Simulation summary

IrCo2Pt (R-3m), (11-20) surface, 7.9 Å film; HSE06; work function 4.5 eV
Ta₈Nb₃ (C2/m, No. 12), (110) facet, 4.4 Å thick film; HSE06; computed electronic band gap 0.0 eV
CaSeO₄ (Cmce, No. 64), S substitutional on Se, sublattice concentration 1/4; PBEsol; computed largest energy gap near the Fermi level 3.668 eV; computed energy of the lowest unoccupied state relative to the highest occupied state 3.668 eV
NbMoGe₄ (C2/m, No. 12), (100) facet, 12.5 Å thick film; PET-MAD-S 1.6 (machine-learned potential); surface energy σ 1.3 J/m^2
SrScPd₂Al (I-4m2, No. 119), (100) facet, 6.4 Å thick film; TM; N(E) within ~0.2 eV of EF 0.757 states/eV per atom
FeCoNiB₃ (Cm, No. 8); HISS; N(E) within ~0.4 eV of EF 0.177 states/eV per atom; spin polarization near EF -2.66 %; maximum site-projected spin moment 2.433 μ_B
AlGa₃P₂As₂ (P-1, No. 2); LDA (remark: doubtful: it includes the strain energy of another functional's geometry); ΔEf -0.2 eV/atom
Ba₂SiO₂S₂ (P2₁/m, No. 11), (010) facet, 6.1 Å thick film; r2SCAN+D4; surface energy σ 0.6 J/m^2
K₃Na₃AsP₂H₃ (R3, No. 146); BLYP; V/N 25 Å³/atom
CrF5 (Pbcm), Mn substituting for Cr, 1 in 4; HSE06 (remark: doubtful: it includes the strain energy of another functional's geometry); substitutional energy 2.2 eV
Ge₆SnSe₈, 2D slab; LDA; IP 5.6 eV
Ta₂WCu (P4/mmm, No. 123), (110) facet, 11.5 Å thick film; HSE06; computed electronic band gap 0.0 eV
Ba₂Mn₂As₂O (C2/m, No. 12); r2SCAN+rVV10; maximum site-projected spin moment 3.817 μ_B
BeZn₃Se₄ (I-42m, No. 121), (100) facet, 8.3 Å thick film; r²SCAN; IP 6.1 eV
Ra2LaOsO6 (Fm-3m), (110) surface, 6.1 Å film; r²SCAN (remark: not the ground state); net magnetization 0.3 μB per atom
CaFe₄Sb₁₂ skutterudite, neutral Ca self-interstitial, 34-atom simulation cell; r2SCAN+rVV10 (remark: doubtful); N(E) within ~0.4 eV of EF 0.376 states/eV per atom; spin polarization near EF 6.98 %; net spin magnetisation per cell 0.853 μ_B; maximum site-projected spin moment 1.181 μ_B
MnFe₆CoB₄ (Cmm2, No. 35), neutral interstitial C, 36-atom simulation cell; HSE06; N(E) within ~0.4 eV of EF 0.271 states/eV per atom; spin polarization near EF -22.68 %; net spin magnetisation per cell 59.65 μ_B; maximum site-projected spin moment 3.250 μ_B
RuPt₂Au (R-3m, No. 166), (11-20) facet, 6.9 Å thick film; r²SCAN; N(E) within ~0.2 eV of EF 1.348 states/eV per atom
Cd₃PbTa₄O₁₄ (R-3m, No. 166); vdW-DF2 (remark: doubtful: it includes the strain energy of another functional's geometry); mixing energy relative to Pb₂Ta₂O₇ and Cd₂Ta₂O₇ in the Fd-3m structure -19.65 meV atom⁻¹
Ga₃AlP₄ (I-42m, No. 121), Sn substitutional on P, sublattice concentration 1/16; OFR2 (remark: doubtful: it includes the strain energy of another functional's geometry); substitutional energy 2.3 eV
Sc₈Sn₃GeN₂ (Amm2, No. 38); PBEsol; ΔEf -1.1 eV/atom
W₆Ag (R-3, No. 148), (10-11) facet, 7.8 Å thick film; HSE06; work function 4.3 eV
CoPt₂ (I4/mmm, No. 139), (110) facet, 5.7 Å thick film; PBEsol+DMFT; long-time d-shell moment in the paramagnet (maximum over sites) 1.846 μ_B; largest instantaneous d-electron local moment 2.017 μ_B
TaFePt2 (P4/mmm), Mo substituting for Fe, 1 in 8; PBEsol; a 3.814 Å; c-axis length 3.973 Å; mean dopant-site bond length (CN = 12) 2.768 Å; ΔV/V (per-atom volumes) 1.427 %
NbCr2S6 (C2/m); rev-vdW-DF2; ΔEf -0.9 eV/atom
Y₂Pd₆B (P4/mmm, No. 123), neutral vacancy on the Y sublattice, 36-atom supercell, referenced to the pure elements; SevenNet-l3i5 (machine-learned potential); E_form 3.4 eV
La₄Co₂SiGe₃ (Cm, No. 8); PET-OMat-S (machine-learned potential); V/N 23 Å³/atom
Ti₂AlSn (P4/mmm, No. 123), Hf substitutional on Ti, sublattice concentration 1/16; r²SCAN; N(E) within ~0.4 eV of EF 0.663 states/eV per atom
Ba2BiTaO6 (R-3), Zr substituting for Ta, 1 in 4; DD-RSH-CAM; computed largest energy gap near the Fermi level 3.220 eV; computed energy of the lowest unoccupied state relative to the highest occupied state 0.000 eV; vs experimental value: Ba2BiTaO6 (R-3): band gap 3.2 eV (film, 40 nm, optical absorption)
Zr₂S₃Se (C2/m, No. 12); DSH; computed largest energy gap near the Fermi level 1.639 eV; computed energy of the lowest unoccupied state relative to the highest occupied state 1.639 eV
Sc₃NiGa₂Al₃ (P31m, No. 157), Hg substitutional on Ga, sublattice concentration 1/6; mBEEF; N(E) within ~0.4 eV of EF 0.333 states/eV per atom
IrIn (C2/m, No. 12), (010) facet, 4.4 Å thick film; r²SCAN; mean nearest-neighbor separation 2.681 Å; film thickness (nucleus to nucleus) 3.307 Å; shortest interatomic distance 2.579 Å